DFT results

formula  space group  case  method  remark  result  lab value
face-centered cubic Ti  -  -  DFT-LDA  -  atomic volume 16.2 Å3/atom  Ti (P63/mmc): volume = 17.66 Å³/atom (diffraction)
rhombohedral Sb1 Sc1 Se2 Te1  R3m  under biaxial strain of -0.8% in the (0001) plane  PBE+D3(BJ)  doubtful  near-Fermi-level density of states (DOS, window half-width ≈ 0.2 eV) 0.123 states/eV per atom  -
rhombohedral Al3 As5 Ga2  R3m  -  optB88-vdW  -  lowest ω_opt(Γ) (< 0 if imaginary) 48.74 cm⁻¹  -
inverse perovskite Ti3InN  -  -  SevenNet-l3i5 (machine-learned potential)  -  atomic volume 14.8 Å3/atom  -
hexagonal Cd5 Sr2 Zn5  P-6m2  -  DFT (PBE)  -  formation energy from the elements -0.18 eV per atom  -
trigonal Al3 As1 P2  P3m1  -  MACE-MPA-0 (machine-learned potential)  -  lowest ω_opt(Γ) (< 0 if imaginary) 83.53 cm⁻¹  -
tetragonal Ta  P4_2/mnm  uniaxial strain ε = -2% along [001]  spline MEAM (force field)  -  strain energy 4.835 meV/atom; stress along the uniaxial loading direction (positive for tension) -4.267 GPa  -
tetragonal Fe2 I2 O1 Se1  P4mm  -  DFT (PBE)  -  net magnetization 0.73 μB per atom  -
Cu2CoSnS4  Fmm2  -1% biaxial strain in the (001) plane  DFT (PBEsol)  -  highest spin moment of any atom 1.838 Bohr magnetons; strain energy 1.116 meV/atom; mean in-plane stress (negative in compression) -0.897 GPa  -
hexagonal Pt1 Ru1  P-6m2  -  AM05  -  calculated bandgap 0.00 eV  -
YCo5  P6/mmm  -1% biaxial strain in the (0001) plane  DFT (PBEsol)  -  net magnetization 1.12 μB per atom  unstrained YCo5 (CaCu5 type, P6/mmm): saturation moment per atom = 1.37 μB (1.4 K)
monoclinic Co3 Ge1 Si2 Sn1 V3  Pm  -  DFT (PBEsol)  -  atomic volume 13.8 Å3/atom  -